DFT results

With DFT-HSE06, we obtain for HfZrTaNbGe₂ (space group No. 15) a V/N of 18.4 Å3/atom.
Calculations on CaZrP (space group No. 129) with WC yield an average DOS within approximately ±0.2 eV of the Fermi level of 0.338 states/eV per atom.
Calculations on Cd4Al2AsPN8 (space group Pm) with DFT-PBEsol yield a K_0 of 162 GPa.
With MACE-MPA-0 (machine-learned potential), we obtain for TaNiGa (space group No. 107) a K_0 of 188 GPa.
Calculations on Ti₃MoRu₂ (space group No. 65) with DFT-PBEsol yield a V/N of 14.5 Å3/atom.
With DFT (LDA), we obtain for Sr₂AlVO₆ (space group No. 225) a lowest ω_opt(Γ) (< 0 if imaginary) of 116.8 cm-1.
With DFT-HSE06, we obtain for NaICl₂ (space group No. 15) (+2% biaxial strain in the (001) plane, other dimensions held) (remark: without LO-TO splitting) a maximum zone-center phonon frequency (no LO-TO splitting) of 265 cm-1.
With GFN1-xTB (tight binding), we obtain for InGaAlP₃ (space group No. 9) a V/N of 23.1 Å3/atom.
With SCAN+rVV10, we obtain for Mg2PtZn3 (space group R-3m) a V/N of 15.3 Å3/atom.
Calculations on niobium diboride (space group No. 166) with DFT-r2SCAN yield a Debye temperature from elastic constants of 761.8 K. Experimentally, NbB2 (P6/mmm) has a Debye temperature of 720 K (300 K).
With DFT-r2SCAN, we obtain for SrAg₂Sn₂ (space group No. 139) a V/N of 25.7 Å3/atom. Experimentally, it has a volume of 25.58 Å³/atom (diffraction).
Calculations on YGaF₆ (space group No. 225) (-1% biaxial strain in the (001) plane) with HSE06+BSE yield a lowest direct exciton binding energy of 2.159 eV, an excitation energy of the lowest-lying bright excitonic state of 7.377 eV and a BSE refractive index at 589 nm of 1.486.
Calculations on A15 Mo₃Ge with r2SCAN+SOC yield an average DOS within approximately ±0.4 eV of the Fermi level of 0.473 states/eV per atom.
Calculations on NaHgBiS₄ (space group No. 82) with DFT-PBEsol (remark: doubtful) yield a mean high-frequency relative permittivity of 6.779 and a static refractive index n(0) averaged over directions of 2.604.
Calculations on Ca₂VO₃ (space group No. 71) (-0.8% uniaxial strain along [010]) with HISS yield a calculated electronic band gap of 4.57 eV.
With DFT-r2SCAN, we obtain for FeB-type titanium monosilicide (space group No. 62) (remark: without LO-TO splitting) a maximum zone-center phonon frequency (no LO-TO splitting) of 465 cm-1.
With DFT-PBEsol, we obtain for CuGeBi (space group No. 156) a ρ of 9.168 g/cm^3, an average nearest-neighbour interatomic distance of 2.540 Å, an a-axis length of 4.042 Å and an average distance from the Cu site to its 6 nearest neighbors of 2.606 Å.
With DFT-r2SCAN, we obtain for tetragonal tungstia (space group No. 130) (+2% biaxial strain in the (001) plane, other dimensions held) a Γ-point frequency of the computational cell's topmost phonon branch of 1075 cm-1, an elastic strain energy of 5.660 meV atom⁻¹ and a ⟨σ_∥⟩ (tension positive) of 2.598 GPa.
With DFT (LDA), we obtain for PdIn₂ (space group No. 140) (-0.8% biaxial strain in the (100) plane) an average DOS within approximately ±0.2 eV of the Fermi level of 0.383 states/eV per atom.
With WC, we obtain for AlB2-type HfB2 (space group P6/mmm) a V/N of 9.8 Å3/atom. In experiments on HfB2 (P6/mmm), the volume is 9.90 Å³/atom (diffraction).
With DFT-r2SCAN, we obtain for CaPt₃P (space group No. 107) a 300 K lattice-scattering resistivity in the basal plane of 66.33 μΩ·cm, a phonon contribution to the c-axis resistivity at 300 K of 33.74 μΩ·cm, an electron-phonon coupling strength λ of 0.669 and an electron mean free path at 300 K of 2.920 nm.
Calculations on HfZrCO (space group P4/mmm) with DFT-r2SCAN yield an elastic stiffness c13 of 95.73 GPa, an elastic stiffness c33 of 568.1 GPa, an elastic stiffness c44 of 107.2 GPa, a Hill-averaged Poisson ratio of 0.263, a polycrystalline longitudinal sound velocity of 6.454 km/s and an aggregate shear-wave velocity V_S of 3.659 km/s.
With DFT-r2SCAN, we obtain for Al₅P₄As (space group No. 44) (at 8 GPa) a calculated smallest valence-to-conduction band gap at the same k-point of 1.588 eV.
Calculations on CoAsTe (space group Pmn21) with DFT-r2SCAN yield a V/N of 18.4 Å3/atom.
With DFT-HSE06, we obtain for TiNbB₄ (space group No. 47) (1 + 1 superlattice) an average DOS within approximately ±0.4 eV of the Fermi level of 0.206 states/eV per atom.
Calculations on MgCdHg₂Se₄ (space group No. 121) (-1.6% uniaxial strain along [100]) with evGW0@r2SCAN yield a calculated electronic band gap of 0.95 eV.
Calculations on CuPt-ordered GaAlAs₂ (at 1 GPa) with DFT-r2SCAN yield an a-axis length of 3.994 Å, a c of 19.56 Å, a ρ of 4.544 g/cm^3, an average nearest-neighbour interatomic distance of 2.445 Å, a minimum distance from Ga to its nearest neighbors of 2.447 Å and a distance from Ga to its farthest first-shell neighbor of 2.448 Å.
Calculations on Na₂Ag₂TiSe₄ (space group No. 21) with DFT-r2SCAN yield a lowest ω_opt(Γ) (< 0 if imaginary) of -37.67 cm-1, a mean high-frequency relative permittivity of 5.455 and a static refractive index n(0) averaged over directions of 2.336.
Calculations on MgSc2Se4 (space group I-42m) with r2SCAN+D3(BJ)-ATM yield a V/N of 28.8 Å3/atom.
Calculations on Mg₃Co₂Cu (space group No. 65) with vdW-DF-cx yield an average DOS within approximately ±0.2 eV of the Fermi level of 0.774 states/eV per atom.
Calculations on MgCd2ZnO4 (space group Pmm2) with DFT-PBEsol yield a V/N of 13.8 Å3/atom.
Calculations on KMgZnBO₃Br₂ (space group No. 146) with PBEsol+U yield a mean high-frequency relative permittivity of 2.517, a static refractive index n(0) averaged over directions of 1.587 and an extraordinary minus ordinary refractive index of 0.016.